ordered Mg0.5Zn0.5Se in P3m1; HSE06@PBE; calculated bandgap energy 2.52 eV
PbCaRu2O6 in I-42m; PBE; length of lattice vector a 5.506 Å; cell length c 8.028 Å; density 7.442 g/cm3; average distance from each atom to its closest neighbor 2.102 Å; average distance from Ru to its 6 nearest neighbors 2.006 Å
MgAgN in Pnma, (010) surface, 3.6 Å film; PBEsol (remark: doubtful); density of states N(E) averaged over approximately EF ± 0.2 eV 0.264 states/eV per atom
CdCuHf2O6 in R3; revPBE (remark: doubtful: the run may have ended in a false, metastable or unconverged electronic or spin state); total magnetic moment per atom 0.00 μB per atom
O3PdSr2 in Immm, V_Pd^0, 30-atom supercell at +3.6% (001) epitaxial strain; PBE (remark: doubtful: the moment doesn't fit the electron count, so bands are partly filled on this k-mesh); M_tot per cell 0.758 μB; highest spin magnetic moment among all atomic sites 0.114 μB
AsFe2 in P4/nmm; PBEsol; total magnetic moment per atom 1.05 μB per atom
Mo2C in Pbcn, (010) surface, 12.0 Å film; LDA (remark: doubtful: it includes the strain energy of another functional's geometry); specific surface energy 3.53 J/m²
ordered AlAs0.25P0.75 in P-43m, Al_P^0, 32-atom supercell, elemental reference states; PBEsol; ΔEf 4.21 eV
orthorhombic MgSiN2 in Pna21, (010) surface, 12.9 Å film; rev-vdW-DF2; ionization potential (IP) 5.73 eV
Al2GaP3 in Cmc2_1; LDA (remark: doubtful: it includes the strain energy of another functional's geometry); enthalpy of mixing ΔH_mix from the P63mc end members GaP and AlP 2.491 meV per atom
CdS6Zn5 in P3m1, V_Zn^0 (site 3 of 5), 48-atom supercell, elemental reference states; LDA (remark: doubtful: it includes the strain energy of another functional's geometry); ΔEf 4.12 eV
Pb4CdSTe4 in R3m, (11-20) surface, 6.6 Å film; LDA; ionization potential (IP) 4.78 eV
AlSb in F-43m, (110) surface plane, thickness t = 10.9 Å; PBEsol; ionization potential (IP) 4.87 eV; vs observed: ionisation energy = 5.22 eV ((110) face)
Fe2P-type GePd2; PBE (remark: doubtful: it includes the strain energy of another functional's geometry); heat of formation -0.51 eV atom⁻¹
zinc-blende SZn in F-43m, N_S, dopant: N, 25%; rSCAN (remark: doubtful); M_tot per cell 0.310 μB; highest spin magnetic moment among all atomic sites 0.041 μB
Mo2SSeTe2 in Cm, neutral Te vacancy (site 4 of 4), 24-atom cell; rVV10 (remark: doubtful); M_tot per cell 0.124 μB; highest spin magnetic moment among all atomic sites 0.071 μB